Simulation summary

rhombohedral Zr₄Ir₂Co (R3̄m, No. 166), at 4 GPa
functional: r2SCAN
calculated bandgap: 0.0 eV

triclinic In₅AlAs₂P₄ (P1, No. 1)
functional: HSE06
cell volume per atom: 26 Å³ per atom

C15 NpIr₂
functional: r2SCAN
cell volume per atom: 18 Å³ per atom
experiment: volume 17.46 Å³/atom (diffraction)

NiGaF6 (R-3), no spin
functional: PBEsol
lattice parameter along the a axis: 4.882 angstrom
cell length c: 13.09 angstrom
density: 4.470 g/cm3
mean distance to the closest neighbouring atom: 1.874 angstrom

orthorhombic CoPt₂NiAl₄ (Cmmm, No. 65)
functional: PBEsol
electronic DOS in a window of about ±0.2 eV centered on the Fermi energy: 0.460 states/eV per atom

orthorhombic Sc₆CoNi (Pmmm, No. 47), -2.4% uniaxial strain along [010]
functional: PBEsol
lattice parameter along the a axis: 3.158 angstrom
b-axis length: 6.166 angstrom
cell length c: 7.942 angstrom
density: 4.159 g/cm3
mean distance to the closest neighbouring atom: 2.767 angstrom
minimum first-shell distance around Sc: 2.658 angstrom

trigonal Al₆NP₄As (P3m1, No. 156)
functional: MS1
median photon energy hν for optical transitions: 5.527 eV

monoclinic VReSe₃Te (Pm, No. 6), -1% biaxial strain in the (001) plane
functional: rev-vdW-DF2
cell volume per atom: 21 Å³ per atom

delta-Ni₂Al₃
functional: r2SCAN
cell volume per atom: 14 Å³ per atom

orthorhombic Mg₃Pt₃Cu₂ (Immm, No. 71)
functional: r2SCAN
density: 11.13 g/cm3
mean distance to the closest neighbouring atom: 2.641 angstrom
lattice parameter along the a axis: 3.578 angstrom
b-axis length: 4.033 angstrom
cell length c: 16.24 angstrom
⟨dNN⟩ (Cu site, 12-fold coordination): 2.703 angstrom

orthorhombic POI₃ (Pmn2₁, No. 31), +1.5% uniaxial strain along [001]
functional: optPBE-vdW
remark: doubtful: the differences between the cells may be largely numerical noise or rounding
calculated bandgap: 2.1 eV

tetragonal Cr₃Re₄ (I4/mmm, No. 139)
functional: PET-OMat-S (machine-learned potential)
remark: without LO-TO splitting
maximum zone-center phonon frequency (no LO-TO splitting): 273 cm-1

orthorhombic YSn₂ (Cmcm, No. 63), +2.4% biaxial strain in the (001) plane
functional: AM05
electronic DOS in a window of about ±0.2 eV centered on the Fermi energy: 0.489 states/eV per atom

orthorhombic NiTe₅ (Cmmm, No. 65)
functional: PBEsol
enthalpy of formation: 0.0 eV per atom

trigonal Ti₉Zn₃CN₂ (P3̄m1, No. 164)
functional: PBEsol
electronic DOS in a window of about ±0.4 eV centered on the Fermi energy: 0.650 states/eV per atom

cubic Fe₅Al₃ (Im3̄m, No. 229), -1% biaxial strain in the (001) plane
functional: HSEsol
electronic DOS in a window of about ±0.2 eV centered on the Fermi energy: 0.266 states/eV per atom
spin polarization P close to the Fermi level: -10.48 %
largest on-site spin moment: 2.982 μ_B

monoclinic Zn₃Se₂S (Pm, No. 6)
functional: r2SCAN
⟨dNN⟩ (Zn site, 4-fold coordination): 2.414 angstrom

tin selenide (SnSe), two-dimensional crystal, +3% biaxial strain in its plane
functional: LDA
VBM depth below vacuum: 4.8 eV

tetragonal MgPb₃S₂SeTe (I4mm, No. 107)
functional: HSE06
calculated minimum direct energy gap: 1.095 eV

trigonal Ac₂SiI₂ (P3̄m1, No. 164), -2% biaxial strain in the (0001) plane
functional: rev-vdW-DF2
lattice parameter along the a axis: 4.532 angstrom
cell length c: 11.19 angstrom
density: 6.138 g/cm3
mean distance to the closest neighbouring atom: 3.249 angstrom
minimum first-shell distance around Ac: 3.148 angstrom
longest center-to-vertex distance in the Ac coordination polyhedron: 3.402 angstrom

triclinic pentacene (C₂₂H₁₄) (P1̄, No. 2)
functional: r²SCAN+D4
calculated minimum direct energy gap: 0.660 eV
experiment: optical gap 1.84 eV (single crystal, 20 K, transmission EELS)

orthorhombic Fe₄PtPdNi₂ (Cmmm, No. 65), at 5 GPa
functional: PBEsol
remark: doubtful
E_MAE (easy axis > 0): -0.077 meV per atom
MAE per unit volume (positive for easy-axis anisotropy): -1.038 MJ/m³

trigonal Sr₃FeNb₂O₉ (P3̄m1, No. 164)
functional: PET-OMat-S (machine-learned potential)
bulk modulus B: 78 GPa

hexagonal SrAgAs (P6̄m2, No. 187)
functional: PBEsol
elastic stiffness constant C13: 19.65 GPa
elastic stiffness constant C33: 83.12 GPa
elastic stiffness constant C44: 22.23 GPa
Poisson's ratio νH in the Hill approximation: 0.269
longitudinal wave speed cL in a polycrystal: 3.996 km/s
shear sound speed (polycrystalline): 2.245 km/s